DFT results

Formula & Symmetry & System & Functional & Result & experiment \\
\hline
periclase (MgO) & - & +3% biaxial strain parallel to (111) & HSE06@PBE & calculated bandgap energy 5.82 eV & unstrained MgO (Fm-3m): band gap 7.8 eV \\
SrNb2C2 & P2/m & -2% biaxial strain in the (001) plane & DFT-r2SCAN & lattice parameter a 4.933 angstrom; cell length b 3.204 angstrom; unit-cell parameter c 5.837 angstrom; density 5.767 g/cc; avg. NN distance rNN 2.223 angstrom; shortest bond length from Sr to its first coordination sphere 2.919 angstrom & - \\
cubic GaY3N4 & P-43m, #215 & - & DFT-PBE & density 4.899 g/cc; avg. NN distance rNN 2.139 angstrom; lattice parameter a 5.105 angstrom; mean Y-site bond distance (CN = 4) 2.263 angstrom & - \\
monoclinic SiZr5N6 & C2/m, #12 & - & DFT (LDA) & V/N 11.1 Å³/atom & - \\
monoclinic TaSi3C4 & Pm, #6 & - & DFT-PBEsol & E_form 0.62 eV atom⁻¹ & - \\
cubic BaSrZr2O6 & Fm-3m, #225 & - & DFT-PBE & V/N 14.8 Å³/atom & - \\
WNbO4 & Cmmm & - & DFT-PBEsol & lowest zone-center optical phonon frequency (negative if imaginary) 127.3 cm^-1 & - \\
SrCaTi2O6 & P4mm & on the lattice of SrPbTi2O6 & HSE03 & calculated Eg^dir 3.711 eV & - \\
orthorhombic MnFe2Pt4Ni5 & Pmm2, #25 & under uniaxial strain of -1.5% in the [100] direction & DFT-PBEsol & lattice parameter a 3.609 angstrom; cell length b 3.705 angstrom; unit-cell parameter c 11.12 angstrom; density 13.86 g/cc; avg. NN distance rNN 2.526 angstrom; shortest bond length from Ni to its first coordination sphere 2.429 angstrom & - \\
tetragonal ScGaAl2N4 & P-42m, #111 & +1.6% biaxial strain parallel to (001) & B3LYP & calculated bandgap energy 4.73 eV & - \\
WTe2 & - & 2D sheet & DFT-r2SCAN & calculated Eg^dir 1.109 eV & - \\
trigonal Ga4TeSeS2 & P3m1, #156 & - & PBE+D3(BJ) & B0 32 GPa & - \\